Simulation summary

gallium selenide (Ga₂Se₃) [Pnma] by rVV10 → computed electronic band gap 0.71 eV; vs measured: Ga2Se3 (phase not stated): band gap = 2.0 eV
intermetallic V₇Rh [Im3̄m] by DFT (PBEsol) → computed electronic band gap 0.00 eV
intermetallic Nb₃TiRh₂ [P4mm] by MS-B86bl → computed electronic band gap 0.00 eV
intermetallic Rh₂AuAl [P4/mmm] by optB88-vdW → computed electronic band gap 0.00 eV
lutetium aluminum oxide (LuAlO₃) [P2₁/m] by Hartree-Fock → computed electronic band gap 14.06 eV
LiHTe [Ama2] by PBE0 → computed electronic band gap 3.72 eV
magnesium cadmium zinc telluride (MgCdZn₃Te₅) [R3m] by HSE06 hybrid DFT → computed electronic band gap 2.03 eV
tantalum aluminum carbide (Ta₂AlC) [R3m] by DFT (PBEsol) → computed electronic band gap 0.00 eV; vs measured: Ta2AlC (211 MAX phase, P63/mmc): band gap = 0 eV (a metal, no gap)
PbTiS₂Se₂ [P3m1], on the lattice of SnTiS2Se2 by r2SCAN+rVV10 → computed electronic band gap 0.00 eV
ordered Ba₀.₅Ca₁.₅Zn [P4mm] by LDA (VWN) → computed electronic band gap 0.00 eV
Ta5Co [P4/mmm] by HSE06 hybrid DFT → computed electronic band gap 0.00 eV
CdBeZn2S4 [R3m], on the lattice of MgBeZn2S4 by DFT (PBEsol) → computed electronic band gap 1.85 eV
rock-salt ZrC [Fm-3m], -2% uniaxial strain along [111] by DFT (PBEsol) → computed electronic band gap 0.00 eV
fergusonite LaNbO₄ by M06 → computed electronic band gap 6.07 eV; vs measured: band gap = 4.35 eV (monoclinic fergusonite, powder, UV-vis diffuse reflectance)
zirconium nickel aluminum antimonide (Zr₂Ni₂AlSb) [I4̄2d] by r2SCAN+rVV10 → computed electronic band gap 0.67 eV
GeTiO₄ [P2₁/c], on the lattice of GeSiO4 by HSE06 hybrid DFT → computed electronic band gap 3.94 eV